Relaxed structures from a DFT study of interstitial P in LaAlO3 (R-3c)

They can include metastable forms and reference structures, such as a clean host or a free molecule. Learned potentials proposed many of the starting structures, and made any amorphous part.

A periodic cell (Al16La16O48P, charge +5), relaxed in r2SCAN with forces of up to 0.27 eV/Å left:
81
Lattice="-5.3688 3.0997 8.7405 -5.3688 -3.0997 -8.7405 0 -6.1993 8.7405" pbc="T T T"
La -5.344 -3.094 -5.43
O -6.692 -2.554 -3.293
O -4.025 -2.321 -3.295
O -5.023 -4.951 -3.056
Al -5.297 -3.162 -2.127
O -5.456 -1.494 -1.145
O -6.609 -3.954 -1.001
O -3.889 -3.712 -1.024
La -7.986 -1.702 -0.98
La -2.699 -1.482 -0.994
La -5.532 -6.268 -0.937
Al -8.041 -4.692 0.046
Al -2.695 -4.575 0.075
Al -5.326 -0.058 0.067
Al -0.026 -0.07 0.088
O -4.097 -5.418 1.028
O -1.446 -0.751 1.038
O -6.798 -0.735 1.029
O -5.294 -7.829 1.143
O -6.785 -5.592 1.129
La -5.365 -3.14 1.131
O -4.101 -0.967 1.134
O -7.98 -3.173 1.22
O -2.557 -3.175 1.24
O -9.479 -0.944 1.245
Al -5.382 -6.23 2.211
Al -2.655 -1.57 2.228
Al -8.001 -1.596 2.281
La -8.055 -4.811 3.159
La -5.282 0.019 3.234
O -2.778 0.036 3.213
O -4.012 -6.903 3.284
La -2.782 -4.697 3.254
O -5.468 -4.617 3.261
O -6.552 -2.17 3.322
O -1.192 -2.075 3.306
O -8.067 0.033 3.3
O -6.673 -7.02 3.394
O -3.876 -2.395 3.402
O -9.139 -2.55 3.667
Al -2.711 -7.662 4.346
Al -0.301 -3.272 4.267
Al -5.298 -3.063 4.327
Al -2.66 1.455 4.38
O -9.947 -4.39 5.315
O -1.693 -3.781 5.305
O -7.318 -3.933 5.412
Al -8.997 -3.045 5.446
La -5.299 -6.29 5.467
O -2.702 -6.228 5.518
La -2.699 -1.553 5.491
La -7.688 -1.01 5.505
O -6.643 0.827 5.499
O -3.988 0.788 5.494
O -4.337 -4.032 5.575
O -5.3 -1.574 5.561
O -7.907 -6.205 5.762
Al -2.753 -4.666 6.556
P -7.941 -4.892 6.729
Al -5.221 0.021 6.656
O -8.437 -3.276 7.23
O -1.231 -5.361 7.615
O -6.656 -5.123 7.6
O -2.744 -3.102 7.626
O -9.099 -5.506 7.697
La -5.26 -3.042 7.716
O -6.626 -0.801 7.707
O -3.924 -0.718 7.715
O -5.325 1.572 7.679
O -3.963 -5.497 7.764
O -6.836 -2.59 9.639
O -4.087 -2.343 9.815
La -5.381 -0.01 9.835
O -5.294 -4.747 9.923
La -2.71 -4.703 9.857
La -8.052 -4.696 9.954
Al -5.426 -3.124 10.904
O -5.65 -1.478 11.753
O -6.711 -3.893 12.034
O -3.998 -3.764 12.119
La -5.45 -3.296 14.242

A periodic cell (Al16La16O48P, charge +5), relaxed in r2SCAN with forces of up to 0.11 eV/Å left:
81
Lattice="-5.3688 3.0997 8.7405 -5.3688 -3.0997 -8.7405 0 -6.1993 8.7405" pbc="T T T"
La -5.325 -3.096 -5.464
O -4.135 -2.28 -3.442
O -5.406 -4.628 -3.259
O -6.892 -2.407 -3.173
Al -5.35 -3.02 -2.273
O -3.979 -3.778 -1.177
La -2.71 -1.62 -1.152
O -5.321 -1.461 -1.209
La -8.01 -1.249 -1.204
La -5.331 -6.224 -1.064
O -6.628 -3.78 -0.982
P -8.021 -4.197 -0.569
Al -2.748 -4.66 0.025
Al -10.679 -0.061 -0.03
O -8.179 -3.727 0.909
O -6.792 -0.959 0.946
O -4.267 -5.371 0.965
O -9.405 -1.005 1.032
O -1.382 -0.874 0.971
O -2.739 -3.142 1.11
O -4.073 -0.855 1.081
O -5.304 -7.92 1.179
La -5.289 -3.087 1.171
O -6.804 -5.775 1.296
Al -2.706 -1.614 2.15
Al -8.058 -1.431 2.226
Al -5.357 -6.258 2.252
O -3.851 -6.846 3.188
O -6.687 -2.296 3.192
O -1.31 -2.265 3.235
La -5.409 0.011 3.224
O -2.685 0.022 3.195
O -8.043 0.08 3.187
La -2.716 -4.66 3.29
O -5.381 -4.616 3.326
O -9.308 -2.35 3.292
O -3.989 -2.34 3.297
O -6.463 -7.107 3.497
La -7.96 -4.416 3.649
Al -7.989 -7.711 4.32
Al -0.027 -3.08 4.384
Al -5.332 -3.045 4.396
O -4.211 0.988 5.139
La -2.67 -1.531 5.187
La -5.321 -6.199 5.442
O -8.08 -6.122 5.414
O -2.706 -6.229 5.491
O -9.458 -3.855 5.523
O -1.451 -3.764 5.506
O -6.76 -3.75 5.48
La -8.1 -1.465 5.512
O -5.319 -1.489 5.458
O -6.891 0.677 5.519
O -4.057 -3.836 5.568
Al -5.426 0.098 6.436
Al -2.703 -4.732 6.484
Al -8.086 -4.573 6.604
O -3.745 -0.441 7.361
O -5.37 1.618 7.507
O -6.682 -5.361 7.591
O -1.309 -5.28 7.638
La -5.496 -3.145 7.561
O -8.088 -3.047 7.645
O -9.353 -5.392 7.698
O -6.588 -0.798 7.742
O -3.948 -5.303 7.751
O -2.788 -2.618 7.959
Al -5.38 -6.197 8.73
O -4.72 -2.223 9.543
La -2.552 -5.082 9.764
La -8.099 -4.618 9.842
O -5.509 -4.747 9.913
La -5.494 0.03 9.867
O -7.077 -2.459 10.038
Al -3.126 -2.487 10.036
Al -5.555 -3.1 10.915
O -3.656 -3.474 11.469
O -5.418 -1.523 12.038
O -6.515 -3.933 12.21
Al -8.039 -4.629 13.086
La -5.403 -3.037 14.199

A periodic cell (Al40La40O120P, charge +5), relaxed in r2SCAN:
201
Lattice="-2.6844 -4.6495 13.1107 8.0532 7.7492 8.7405 -13.4219 1.5498 4.3702" pbc="T T T"
O -2.74 0.011 3.204
O 1.439 2.423 3.238
La 0.036 0.025 3.254
O -1.231 2.233 3.346
Al -2.688 1.567 4.341
Al -13.313 1.523 4.378
Al -8.046 1.545 4.358
O -4.188 0.902 5.298
O -9.525 0.854 5.36
O 1.252 0.851 5.357
La -5.388 3.11 5.413
La 0.04 3.137 5.449
O -6.869 0.644 5.501
O -1.472 0.664 5.501
O -7.991 3.081 5.493
O -2.607 3.114 5.476
O 2.729 3.07 5.494
Al -5.431 0.055 6.464
Al 0.047 0.063 6.475
Al 2.692 4.636 6.547
O -3.725 -0.453 7.396
La -2.646 1.855 7.543
O -9.256 -0.65 7.569
O -10.778 1.571 7.612
La -8.067 1.556 7.641
O -5.421 1.568 7.582
O -0.06 1.596 7.572
O -6.617 3.978 7.622
O -1.285 3.993 7.644
O 4.106 3.967 7.615
La 5.34 6.147 7.607
O -6.544 -0.87 7.738
O -1.241 -0.765 7.712
O -9.297 3.832 7.714
O 1.419 3.83 7.708
O -3.953 3.868 7.693
P -2.629 -1.129 8.171
Al -10.728 3.104 8.736
Al -5.371 3.074 8.733
Al 0.02 3.084 8.741
O -4.713 -2.161 9.547
O -2.74 -0.634 9.645
O 6.57 7.161 9.599
O -1.445 2.249 9.74
O -4.046 6.895 9.749
O 1.254 7.019 9.732
La -10.743 0.013 9.83
O -4.053 2.115 9.797
O -6.795 2.368 9.764
La -8.064 4.628 9.819
La 2.681 4.647 9.82
La -2.668 4.682 9.843
O -1.394 6.784 9.817
O -13.396 0 9.87
O -8.018 -0.015 9.855
La 0.135 0.021 9.91
La -5.517 0.079 9.864
O -9.488 2.231 9.864
O 1.268 2.199 9.855
O -5.27 4.547 9.894
O 0.054 4.563 9.897
O 3.902 6.832 9.871
O -1.418 -2.717 10.03
Al -3.117 -2.49 10.026
Al 5.378 6.221 10.817
Al -8.088 1.558 10.926
Al -5.359 6.088 10.949
Al 0.018 6.176 10.911
Al -2.697 1.68 10.999
O -3.652 -3.441 11.462
O -1.301 0.806 11.916
O -10.824 -1.534 11.997
La -8.106 -1.534 12.035
O -5.478 -1.544 12.013
O -0.06 -1.544 12.05
O -3.916 0.674 11.996
O 1.423 0.701 12.047
O -12.04 0.892 11.99
O -6.636 0.895 11.979
La -10.724 3.113 12.01
O -8.129 3.116 11.985
La -5.411 3.1 12.048
La 0.035 3.129 12.036
O 2.624 3.106 12.019
O -2.756 3.156 11.998
O 4.144 5.318 12.039
O -3.942 5.529 12.016
O 1.451 5.527 11.97
La -2.612 7.702 12.045
O -5.432 7.772 11.956
O -0.053 7.763 11.958
La 2.662 7.754 11.965
O -9.334 0.71 12.079
O -6.626 5.329 12.059
O -1.246 5.358 12.087
La -2.564 -1.351 12.415
Al -10.754 -0.002 13.112
Al -5.392 0.002 13.095
Al 0.055 0.018 13.129
Al -8.056 4.645 13.095
Al -2.688 4.662 13.127
Al 2.691 4.655 13.101
La 5.373 6.211 13.892
O -12.221 -0.706 14.137
O -6.812 -0.67 14.142
O 1.244 3.967 14.133
O -7.988 -3.12 14.214
La -5.404 -3.062 14.216
O -2.627 -3.082 14.175
O -9.511 -0.892 14.248
O -1.386 -0.639 14.247
O -10.695 1.527 14.23
La -8.065 1.538 14.193
O -5.268 1.544 14.187
La 2.677 1.516 14.18
O 0.067 1.566 14.16
O -6.8 3.762 14.218
O -1.442 3.771 14.235
O -9.473 3.956 14.155
O -4.12 3.953 14.164
O -7.949 6.194 14.191
La -5.359 6.172 14.208
O -2.618 6.18 14.243
La -0.027 6.199 14.197
O 2.794 6.201 14.226
O -4.089 -0.847 14.251
La -2.706 1.629 14.294
O 3.95 3.807 14.299
O -4.188 8.361 14.327
Al -8.048 -1.545 15.285
Al -10.716 3.108 15.296
Al -5.382 3.101 15.29
Al -0.025 3.087 15.271
Al -2.683 7.74 15.308
Al -13.387 -1.635 15.37
Al -2.682 -1.544 15.386
O -11.9 -2.198 16.326
O -6.573 -2.187 16.301
O -9.309 2.426 16.347
O 1.414 2.385 16.314
La -8.053 4.623 16.315
La 2.531 4.578 16.298
O -6.595 7.128 16.291
La -10.709 -0.02 16.387
O -8.134 0.009 16.352
La -5.377 0.018 16.375
O -2.772 0.015 16.396
La 0.028 -0.001 16.393
O -6.626 2.235 16.405
O -1.269 2.23 16.41
O -3.952 2.437 16.359
O -5.488 4.674 16.385
La -2.692 4.67 16.395
O -0.064 4.655 16.355
O -9.258 -2.418 16.466
O -3.9 6.877 16.506
O -14.501 -2.521 16.605
O 5.241 5.098 16.727
Al -8.046 1.535 17.445
Al -2.684 1.548 17.484
Al 2.681 1.541 17.465
Al -5.371 6.209 17.497
Al -0.049 6.186 17.492
O -1.572 5.555 18.441
O -9.46 0.834 18.51
O 1.284 0.781 18.491
O -4.095 0.86 18.521
La -5.333 3.081 18.535
La -13.346 -1.563 18.603
O -12.135 0.709 18.618
O -6.789 0.665 18.566
O -1.412 0.675 18.593
O -7.966 3.049 18.559
La -0.046 3.043 18.556
O 2.696 3.036 18.604
O -2.619 3.083 18.585
O -6.875 5.579 18.568
O 0.967 5.224 18.744
O -4.199 5.29 18.655
Al -5.36 0.072 19.628
Al -8.051 4.528 19.553
Al -2.682 4.647 19.646
Al 2.5 4.649 19.633
Al -10.723 0.006 19.664
La -8.055 1.444 20.69
O -10.742 1.591 20.706
O -5.445 1.617 20.67
O -0.039 1.573 20.697
O -1.208 3.993 20.68
O -6.643 4.062 20.739
La -2.648 1.543 20.751
O -3.91 3.807 20.82
O -9.266 3.883 20.819
La -5.268 6.132 20.772
O 1.557 3.742 20.901
Al -5.283 3.056 21.83
Al 0.022 3.089 21.833
O -9.417 2.18 22.933
La -7.934 4.186 22.892
La -2.657 4.631 22.95
O -5.242 4.516 23.009

A periodic cell (Al16La16O48P, charge +2, atomic moments summing to 0.8 μB), relaxed in r2SCAN with forces of up to 0.21 eV/Å left:
81
Lattice="-5.3688 3.0997 8.7405 -5.3688 -3.0997 -8.7405 0 -6.1993 8.7405" pbc="T T T"
La -5.348 -3.101 -5.489
Al -5.352 -6.187 -4.337
O -4.127 -2.346 -3.402
O -5.402 -4.672 -3.291
O -6.807 -2.378 -3.196
Al -5.346 -3.126 -2.202
O -3.902 -3.811 -1.183
La -7.919 -1.476 -1.183
La -5.372 -6.219 -1.12
La -2.655 -1.552 -1.107
O -5.322 -1.54 -1.135
O -6.559 -3.938 -1.008
Al -2.724 -4.669 -0.068
Al -5.365 -9.224 -0.04
Al -7.981 -4.701 -0.035
O -4.15 -5.461 0.945
O -6.74 -0.751 1.002
O -1.378 -0.843 0.957
O -5.475 -7.783 1.112
O -7.916 -3.108 1.09
La -5.373 -3.12 1.086
O -4.077 -0.848 1.142
O -9.365 -0.654 1.148
O -6.823 -5.512 1.166
O -2.752 -3.22 1.217
Al -5.414 -6.24 2.147
Al -7.971 -1.515 2.208
Al -2.7 -1.528 2.185
O -3.975 -7.017 3.182
O -5.4 -4.643 3.238
O -1.304 -2.362 3.215
O -6.621 -2.275 3.218
O -2.585 0.011 3.216
La -8.027 -4.646 3.251
O -9.315 -2.351 3.306
O -7.974 -0.009 3.278
La -5.36 -0.024 3.255
O -6.621 -6.991 3.395
O -3.969 -2.309 3.403
La -3.048 -4.847 3.588
Al -2.688 1.535 4.34
Al -5.416 -3.075 4.385
Al -8.042 1.486 4.381
O -6.82 -3.884 5.34
O -4.134 0.746 5.265
O -1.43 -3.885 5.394
La -8.049 -1.556 5.442
La -2.675 -1.561 5.444
La -5.433 -6.263 5.499
O -2.762 -6.267 5.526
O -8.11 -6.244 5.499
O -9.474 -3.931 5.483
O -5.445 -1.591 5.508
O -4.154 -3.941 5.565
O -6.818 0.707 5.557
Al -8.053 -4.634 6.538
Al -5.368 -0.01 6.466
Al -2.679 -4.66 6.607
O -6.621 -5.41 7.549
O -3.843 -0.719 7.473
O -5.25 1.656 7.491
O -1.265 -5.39 7.573
O -7.942 -3.074 7.622
La -5.348 -3.092 7.634
O -2.641 -3.098 7.62
O -9.313 -5.347 7.737
O -3.929 -5.437 7.769
O -6.58 -0.758 7.785
Al -5.341 -6.199 8.738
La -4.829 0.308 9.384
O -4.131 -2.278 9.709
La -8.062 -4.674 9.826
La -2.669 -4.668 9.821
O -5.427 -4.646 9.828
O -6.866 -2.337 10.028
P -6.595 -0.791 10.801
Al -5.324 -3.182 10.924
O -3.914 -3.799 11.92
O -5.45 -1.542 11.963
O -6.601 -3.929 12.138
La -5.373 -3.115 14.194

A periodic cell (Al16La16O48P, charge +5), relaxed in HSE06:
81
Lattice="-5.3688 3.0997 8.7405 -5.3688 -3.0997 -8.7405 0 -6.1993 8.7405" pbc="T T T"
La -5.323 -3.102 -5.465
O -4.145 -2.257 -3.445
O -5.376 -4.624 -3.262
O -6.899 -2.426 -3.17
Al -5.346 -3.016 -2.275
O -3.965 -3.758 -1.18
La -2.706 -1.622 -1.152
O -5.339 -1.458 -1.211
La -7.993 -1.239 -1.209
La -5.327 -6.238 -1.065
O -6.611 -3.809 -0.98
P -8.013 -4.195 -0.566
Al -2.75 -4.66 0.027
Al -10.676 -0.064 -0.032
O -8.171 -3.73 0.909
O -6.801 -0.942 0.943
O -4.287 -5.349 0.961
O -9.41 -1.025 1.025
O -1.385 -0.871 0.968
O -2.727 -3.144 1.115
O -4.077 -0.864 1.087
O -5.286 -7.924 1.178
La -5.28 -3.075 1.173
O -6.818 -5.807 1.292
Al -5.363 -6.26 2.25
Al -2.703 -1.615 2.152
Al -8.06 -1.433 2.224
O -3.844 -6.833 3.185
O -6.679 -2.289 3.182
O -1.302 -2.247 3.239
La -5.411 0.011 3.23
O -2.706 0.022 3.196
O -8.065 0.077 3.186
La -2.719 -4.661 3.286
O -5.406 -4.619 3.333
O -9.297 -2.37 3.29
O -3.978 -2.362 3.296
O -6.453 -7.131 3.5
La -7.952 -4.416 3.651
Al -7.982 -7.717 4.329
Al -0.029 -3.08 4.386
Al -5.332 -3.044 4.398
O -4.221 1.011 5.135
La -2.67 -1.533 5.184
La -5.314 -6.194 5.439
O -8.053 -6.121 5.412
O -2.682 -6.225 5.487
O -9.468 -3.875 5.521
O -6.775 -3.716 5.485
O -1.466 -3.737 5.515
La -8.108 -1.466 5.522
O -5.288 -1.483 5.454
O -6.904 0.662 5.518
O -4.072 -3.852 5.578
Al -5.432 0.1 6.431
Al -2.7 -4.733 6.485
Al -8.085 -4.571 6.602
O -3.719 -0.418 7.357
O -5.389 1.616 7.504
O -6.672 -5.347 7.586
O -1.299 -5.265 7.639
La -5.505 -3.144 7.565
O -8.111 -3.049 7.647
O -9.341 -5.406 7.697
O -6.579 -0.812 7.741
O -3.931 -5.32 7.755
O -2.812 -2.611 7.971
Al -5.376 -6.195 8.73
O -4.734 -2.201 9.55
La -2.546 -5.087 9.767
La -8.1 -4.623 9.847
O -5.493 -4.746 9.91
La -5.506 0.04 9.874
O -7.093 -2.477 10.038
Al -3.139 -2.487 10.021
Al -5.56 -3.097 10.914
O -3.66 -3.456 11.461
O -5.459 -1.524 12.047
O -6.505 -3.954 12.208
Al -8.038 -4.628 13.083
La -5.4 -3.035 14.198

A periodic cell (Al16La16O48P, charge +4, net moment 1 μB), relaxed in HSE06 with forces of up to 0.19 eV/Å left:
81
Lattice="-5.3688 3.0997 8.7405 -5.3688 -3.0997 -8.7405 0 -6.1993 8.7405" pbc="T T T"
La -5.353 -3.101 -5.459
O -6.621 -2.235 -3.524
O -5.349 -4.583 -3.264
O -3.928 -2.315 -3.141
Al -5.407 -3.063 -2.2
La -5.293 -6.235 -1.212
O -6.864 -3.813 -1.244
La -2.674 -1.58 -1.133
La -8.066 -1.512 -1.082
O -5.513 -1.543 -1.125
O -4.133 -3.879 -0.962
Al -5.392 -0.032 -0.024
O -6.506 -5.613 0.758
La -5.343 -3.034 1.036
O -9.301 -0.895 0.953
O -3.988 -0.878 0.951
O -5.03 -7.793 1.123
O -2.527 -3.077 1.09
O -7.857 -3.225 1.214
O -6.632 -0.767 1.184
O -1.271 -0.704 1.214
O -3.747 -5.376 1.292
Al -4.944 -6.33 2.098
P -7.249 -5.656 2.116
Al -2.726 -1.574 2.202
Al -8.039 -1.494 2.182
O -7.006 -7.046 2.785
O -5.91 -4.917 2.922
O -4.181 -2.455 3.135
O -9.538 -2.187 3.247
O -8.183 0.088 3.226
La -2.58 -4.596 3.339
La -5.403 0.034 3.3
O -2.919 -0.022 3.286
O -1.469 -2.262 3.385
O -4.174 -6.905 3.539
O -6.802 -2.183 3.481
La -8.29 -4.097 3.739
Al -2.688 -7.701 4.377
Al -0.135 -2.992 4.414
Al -2.81 1.56 4.402
Al -5.381 -2.945 4.461
O -4.08 -4.014 5.249
O -6.623 0.757 5.331
O -7.929 -6.118 5.399
La -2.685 -1.481 5.437
La -5.399 -6.186 5.535
O -2.531 -6.199 5.51
O -1.374 -3.793 5.522
O -5.175 -1.508 5.534
O -9.482 -3.784 5.59
O -6.685 -3.773 5.565
La -8.094 -1.36 5.554
O -3.91 0.8 5.694
Al -2.72 -4.619 6.517
Al -8.036 -4.65 6.645
Al -5.367 0.03 6.604
O -4.084 -5.469 7.55
O -6.829 -0.758 7.512
O -9.413 -5.496 7.554
La -5.408 -3.072 7.631
O -2.924 -3.033 7.562
O -5.545 1.584 7.65
O -6.74 -5.405 7.731
O -1.353 -5.304 7.743
O -8.1 -3.116 7.74
O -4.206 -0.735 7.926
Al -2.72 -1.476 8.596
Al -10.688 -6.191 8.747
Al -7.99 -1.529 8.766
La -2.809 -4.987 9.61
O -6.368 -2.256 9.706
La -7.896 -4.699 9.803
O -5.247 -4.654 9.854
La -5.423 0.1 9.86
O -3.404 -2.561 10.153
Al -5.357 -3.122 11.033
O -6.862 -3.802 11.885
O -5.399 -1.467 12.037
O -4.26 -3.914 12.271
La -5.409 -3.112 14.273

A periodic cell (Al16La16O48P, charge +3), relaxed in HSE06:
81
Lattice="-5.3688 3.0997 8.7405 -5.3688 -3.0997 -8.7405 0 -6.1993 8.7405" pbc="T T T"
La -5.334 -3.152 -5.453
O -6.726 -2.35 -3.397
O -5.307 -4.594 -3.238
O -4.01 -2.246 -3.218
Al -5.396 -3.075 -2.18
La -5.326 -6.209 -1.159
O -6.739 -3.949 -1.098
La -2.678 -1.56 -1.11
La -8.065 -1.53 -1.097
O -5.524 -1.547 -1.12
O -4.02 -3.774 -1.029
Al -5.378 -0.038 -0.033
O -6.646 -5.804 0.906
O -9.349 -0.974 0.945
La -5.36 -3.037 1.041
O -4.01 -0.878 0.984
O -4.892 -7.813 1.062
O -2.478 -3.051 1.089
O -6.671 -0.743 1.138
O -3.947 -5.224 1.182
O -7.843 -3.207 1.23
O -1.308 -0.614 1.215
Al -4.854 -6.392 2.056
Al -8.039 -1.5 2.164
Al -2.713 -1.547 2.202
P -7.049 -5.794 2.424
O -6.638 -7.223 2.947
O -5.807 -4.959 3.021
O -4.152 -2.506 3.15
O -9.553 -2.19 3.246
O -8.189 0.08 3.202
La -2.597 -4.579 3.314
O -2.951 -0.007 3.297
La -5.401 0.053 3.3
O -6.781 -2.176 3.439
O -1.455 -2.191 3.399
O -3.956 -6.801 3.458
La -8.404 -4.124 3.649
Al -0.172 -2.984 4.438
Al -2.791 1.553 4.401
Al -5.401 -2.953 4.465
O -7.845 -6.114 5.341
O -4.139 -4.058 5.296
O -6.709 0.673 5.384
La -5.362 -6.206 5.525
O -2.481 -6.201 5.533
O -6.763 -3.699 5.531
O -1.445 -3.733 5.518
O -5.15 -1.497 5.51
La -2.69 -1.478 5.505
O -9.552 -3.849 5.581
La -8.081 -1.396 5.568
O -4.04 0.934 5.592
Al -2.712 -4.619 6.54
Al -8.035 -4.646 6.606
Al -5.373 0.048 6.58
O -9.359 -5.597 7.51
O -4.025 -5.517 7.583
O -2.946 -3.043 7.576
O -6.717 -0.854 7.576
O -5.617 1.586 7.643
O -6.681 -5.354 7.679
O -8.183 -3.119 7.712
La -5.393 -3.05 7.683
O -1.315 -5.229 7.763
O -4.046 -0.569 7.758
Al -10.687 -6.198 8.734
Al -2.79 -1.509 8.711
Al -8.016 -1.528 8.764
La -2.852 -4.87 9.68
La -7.825 -4.694 9.795
O -5.261 -4.689 9.829
O -6.677 -2.387 9.796
O -4.072 -2.247 9.823
La -5.39 0.027 9.812
Al -5.316 -3.056 10.947
O -6.683 -3.899 11.976
O -4.068 -3.807 12.104
O -5.494 -1.44 12.06
Al -8.017 -4.613 13.118
La -5.398 -3.103 14.228

A periodic cell (Al16La16O48P, charge +2, net moment 1 μB), relaxed in HSE06:
81
Lattice="-5.3688 3.0997 8.7405 -5.3688 -3.0997 -8.7405 0 -6.1993 8.7405" pbc="T T T"
La -5.357 -3.109 -5.464
O -5.265 -4.596 -3.31
O -4.118 -2.154 -3.332
O -6.815 -2.38 -3.18
Al -5.397 -3.094 -2.238
La -2.323 -1.292 -1.409
O -3.833 -3.685 -1.173
La -5.379 -6.194 -1.085
La -8.062 -1.565 -1.082
O -6.597 -4.019 -1.035
O -5.368 -1.598 -1.043
P -4.065 -2.462 0.085
O -2.591 -2.953 0.874
O -5.254 -7.666 0.988
O -8.175 -3.055 1.037
O -4.14 -5.223 1.09
O -4.057 -0.867 1.084
O -6.787 -0.686 1.108
O -1.401 -0.579 1.102
O -6.885 -5.544 1.206
O -9.484 -0.776 1.179
La -5.905 -3.397 1.522
Al -5.361 -6.265 2.201
Al -8.135 -1.501 2.214
Al -2.654 -1.51 2.227
O -3.914 -6.899 3.174
O -3.976 -2.506 3.235
O -1.281 -2.297 3.176
O -6.6 -7.198 3.281
La -2.703 -4.651 3.277
O -9.369 -2.436 3.295
O -2.814 -0.062 3.347
O -8.164 -0.022 3.322
La -5.386 -0.013 3.285
O -5.519 -4.759 3.438
La -8.186 -4.693 3.373
O -6.75 -2.24 3.371
Al -0.019 -3.084 4.375
Al -2.674 1.532 4.367
Al -5.362 -3.1 4.454
O -2.554 -6.12 5.342
O -7.953 -6.137 5.373
O -1.429 -3.689 5.45
La -8.03 -1.543 5.446
O -5.224 -1.498 5.379
La -5.369 -6.203 5.468
O -9.472 -3.939 5.516
O -4.097 -3.921 5.525
O -6.776 -3.709 5.542
La -2.689 -1.546 5.461
O -6.743 0.693 5.454
O -4.1 0.943 5.451
Al -2.676 -4.588 6.528
Al -5.313 -0.039 6.535
Al -8.043 -4.649 6.578
O -1.202 -5.347 7.538
O -3.901 -0.743 7.527
O -9.279 -5.589 7.644
O -3.924 -5.535 7.625
O -6.623 -5.402 7.592
La -5.344 -3.13 7.642
O -6.574 -0.979 7.636
O -2.753 -3.151 7.708
O -8.186 -3.149 7.726
O -5.36 1.487 7.72
Al -5.376 -6.174 8.729
Al -8.001 -1.634 8.731
Al -2.75 -1.591 8.704
Al -10.686 -6.164 8.76
La -8.049 -4.672 9.834
La -2.689 -4.65 9.834
O -5.277 -4.636 9.773
O -4.172 -2.204 9.782
La -5.342 0.007 9.82
O -6.827 -2.36 9.931
Al -5.384 -3.114 10.908
O -3.925 -3.806 11.942
O -6.609 -4.041 11.995
O -5.438 -1.607 12.09
Al -8.056 -4.644 13.04
La -5.285 -3.071 14.144

A periodic cell (Al16La16O48P, charge +1), relaxed in HSE06 with forces of up to 0.20 eV/Å left:
81
Lattice="-5.3688 3.0997 8.7405 -5.3688 -3.0997 -8.7405 0 -6.1993 8.7405" pbc="T T T"
La -5.376 -3.1 -5.446
Al -8.037 -1.57 -4.376
O -5.256 -4.592 -3.325
O -4.095 -2.148 -3.292
O -6.805 -2.419 -3.234
Al -5.396 -3.083 -2.206
La -2.247 -1.277 -1.474
O -3.867 -3.826 -1.188
La -5.366 -6.18 -1.084
O -6.615 -4.044 -1.057
La -8.054 -1.563 -1.093
O -5.598 -1.538 -1.12
P -3.921 -2.419 0.043
O -5.27 -7.674 1.002
O -8.141 -3.044 1.029
O -2.582 -3.034 0.979
O -4.137 -5.254 1.098
O -6.827 -0.643 1.113
O -1.431 -0.597 1.075
O -6.875 -5.52 1.201
O -9.514 -0.791 1.201
O -4.134 -0.805 1.242
La -5.837 -3.335 1.447
Al -5.371 -6.251 2.2
Al -8.136 -1.504 2.213
Al -2.667 -1.505 2.243
O -3.934 -6.905 3.189
O -1.259 -2.276 3.177
O -6.613 -7.17 3.28
La -2.703 -4.651 3.266
O -9.346 -2.47 3.298
O -3.943 -2.512 3.288
O -6.72 -2.23 3.334
O -8.196 -0.034 3.336
La -5.382 -0.019 3.278
La -8.145 -4.686 3.353
O -5.514 -4.733 3.408
O -2.785 -0.055 3.357
Al -5.364 -3.107 4.446
Al -0.018 -3.082 4.375
O -2.544 -6.101 5.312
O -7.949 -6.148 5.391
La -8.037 -1.532 5.45
O -5.227 -1.516 5.394
O -6.715 0.676 5.412
O -4.086 0.929 5.45
La -5.368 -6.215 5.499
O -9.49 -3.953 5.528
O -4.126 -3.949 5.548
O -6.802 -3.705 5.507
O -1.446 -3.669 5.452
La -2.68 -1.536 5.463
Al -2.683 -4.585 6.532
Al -5.297 -0.051 6.531
Al -8.04 -4.645 6.579
O -1.185 -5.319 7.536
O -3.904 -0.755 7.535
O -3.911 -5.579 7.639
O -6.615 -5.334 7.6
O -6.582 -0.955 7.639
O -9.272 -5.582 7.662
O -8.171 -3.162 7.724
O -2.777 -3.167 7.727
La -5.356 -3.13 7.651
O -5.322 1.482 7.721
Al -5.382 -6.202 8.728
Al -8.015 -1.645 8.728
Al -2.744 -1.592 8.714
Al -10.685 -6.161 8.768
La -8.049 -4.668 9.825
La -2.705 -4.675 9.824
O -5.269 -4.615 9.757
O -4.164 -2.184 9.806
La -5.347 0.016 9.817
O -6.821 -2.376 9.914
Al -5.385 -3.113 10.903
O -6.625 -4.049 11.97
O -3.933 -3.804 11.952
O -5.462 -1.613 12.098
Al -8.06 -4.647 13.026
La -5.269 -3.07 14.131
